Simulation summary

With AM05, we obtain for Li2TaNbO6 (space group R3, No. 146) (biaxially strained by +2.4% in the (0001) plane) (remark: doubtful) a hole effective mass (harmonic mean over directions) of 2.190 m₀.
With PBEsol, we obtain for Y2SSe2 (space group P-6m2, No. 187) a calculated direct gap E_g,dir of 1.576 eV.
With rev-vdW-DF2, we obtain for Hf3S2Se2Te2 (space group C2/m) a V/N of 26.6 Å³/atom.
With PBEsol, we obtain for hexagonal InGaO3 a V/N of 11.6 Å³/atom. Experiment gives it a volume of 11.42 Å³/atom (diffraction).
With PBE, we obtain for TaWZr2Si4 (space group Pmmm, No. 47) (at p = 2.5 GPa) a calculated E_gap of 0.00 eV.
With PBEsol, we obtain for YBi2O4Cl (space group P4/mmm, No. 123) ((110) plane strained biaxially by +2.25%, remaining dimensions unchanged) (remark: without LO-TO splitting) a maximum zone-center phonon frequency (no LO-TO splitting) of 519 1/cm.
Calculations on WAg3 (space group I4/mmm, No. 139) (keeping the WPt3 lattice) with PBE yield a mean NN distance of 2.770 Å and an average distance from the Ag site to its 12 nearest neighbors of 2.798 Å.
With PBEsol, we obtain for Na2FeCdAs2 (space group P-4m2, No. 115) (antiferromagnetic order between adjacent (110) planes) (remark: doubtful) an average DOS within approximately ±0.4 eV of the Fermi level of 0.601 states/eV per atom.
Calculations on HfZr2NbN4 (space group R3m, No. 160) with MACE-MPA-0 (machine-learned potential) yield a V/N of 11.8 Å³/atom.
Calculations on a two-dimensional crystal of In6Se5S with PBE0@PBE (remark: doubtful) yield a CBM depth below vacuum of 3.86 eV.
With PBE+D3(BJ), we obtain for Na2Sb2O3Se (space group Imm2, No. 44) (remark: doubtful: the cell isn't fully relaxed) an E_form of -1.00 eV/atom.
Calculations on Nb2AsP (space group Imm2, No. 44) with PBE yield a V/N of 17.0 Å³/atom.
With HSE06@PBE, we obtain for CsLiTeO4 (space group I-4, No. 82) a calculated E_gap of 4.66 eV.
Calculations on hafnium titanate (space group I-4m2, No. 119) (at p = 5 GPa) with LDA (remark: doubtful) yield a frequency of the lowest Γ-point optical mode (negative values denote imaginary frequencies) of 65.80 1/cm.
Calculations on ScIn4GaN6 (space group P3m1, No. 156) (biaxially strained by +0.5% in the (0001) plane) with LDA yield a calculated direct gap E_g,dir of 0.463 eV.
Calculations on Hf2SiRuN4 (space group Pmmm, No. 47) with PET-OMat-S (machine-learned potential) (remark: without LO-TO splitting) yield a maximum zone-center phonon frequency (no LO-TO splitting) of 648 1/cm.